DFT results

With DFT-r2SCAN, we obtain for MoTi2Sb2 [I4/mmm] an atomic volume of 21.3 Å^3/atom.

With DFT-r2SCAN, we obtain for SnZnPb3Ge4O14 [P1] an atomic volume of 14.1 Å^3/atom.

With vdW-DF3-opt2, we obtain for BiICl2 [C2] an atomic volume of 35.9 Å^3/atom.

With DFT-PBE, we obtain for Rh2Ce [Fd-3m] an atomic volume of 18.1 Å^3/atom.

With DFT-r2SCAN, we obtain for Ni4Sb [I4/m] an atomic volume of 12.1 Å^3/atom.

With DFT-r2SCAN, we obtain for Th [Im-3m] an atomic volume of 32.5 Å^3/atom. Experiment gives it a volume of 34.71 Å³/atom (diffraction).

Calculations on IF5 [P4] with vdW-DF-cx yield an atomic volume of 26.5 Å^3/atom. When IF5 (C2/c) is measured, the volume is 15.91 Å³/atom (diffraction).

With r²SCAN+D4, we obtain for YBiO3 [R-3] an atomic volume of 16.7 Å^3/atom.

Calculations on Sc2O2Se [P-3m1] with r²SCAN+rVV10 yield an atomic volume of 14.2 Å^3/atom.

Calculations on La6O8(O2) [P-1] with DFT-r2SCAN yield an atomic volume of 16.9 Å^3/atom.

With r²SCAN+rVV10, we obtain for Ce2N2Te [I4/mmm] an atomic volume of 20.1 Å^3/atom.

With r²SCAN+rVV10, we obtain for BaP3 [C2/m] an atomic volume of 24.6 Å^3/atom.

With DFT-r2SCAN, we obtain for Hf4Sc2Si3 [I4/mcm] an atomic volume of 19.0 Å^3/atom.

With DFT-r2SCAN, we obtain for AgNaCs2H4 [I-4] an atomic volume of 21.3 Å^3/atom.

Calculations on ZnK2F4 [Fd-3m] with DFT-r2SCAN yield an atomic volume of 17.4 Å^3/atom. Experimentally, ZnK2F4 (I4/mmm) has a volume of 15.42 Å³/atom (diffraction).

With r²SCAN+U+rVV10, we obtain for FeCa2O3Cl [P4/nmm] an atomic volume of 14.2 Å^3/atom. As measured, it has a volume of 14.44 Å³/atom (diffraction).